Simulation summary

Crystal  Space group  Theory  Remark  Formation energy [eV per atom]  expt.
Co3Nb  P6_3mc  r2SCAN+D3  -  -0.04  Co3Nb (phase not stated): formation enthalpy = -14.1 kcal/mol (298 K)
PbAg7P3S12  P2_1/c  HSE06+D3  -  -0.29  -
HoIr  Pm-3m  vdW-DF-cx  -  -0.87  formation enthalpy = -161 kJ/mol (298 K, high temperature calorimetry)
VRu2Si  Fm-3m  DFT (PBE)  -  -0.55  -
Gd2Ba3P4S16  Pbcn  optB88-vdW  -  -1.28  -
alpha-vanadium pentoxide  Pmmn  HSEsol  -  -2.39  formation enthalpy = -373 kcal/mol (298 K)
KBO2 (potassium metaborate)  R-3c  SCAN  -  -2.50  formation enthalpy = -994.96 kJ/mol (298 K)
chalcopyrite CuTlSe2  -  BEEF-vdW  -  -0.21  formation enthalpy = -98 kJ/mol (at 298 K, by electromotive force measurements)
CaB6 (calcium hexaboride)  Pm-3m  MS2  -  -0.42  formation enthalpy = -28.6 kcal/mol, or -0.177 eV/atom (298 K)
In3Pd2  P-3m1  MACE-MPA-0 (a learned potential that was trained on PBE), at its own relaxed structure and not DFT's  -  -0.48  formation enthalpy = -285 kJ/mol (at 300 K, by direct drop calorimetry)
sursassite Mn2Al3Si3O14H3  -  PBE+D3  D3 may have made this false  -2.37  -
Bi12TiO20  I23  vdW-DF-cx  -  -1.47  -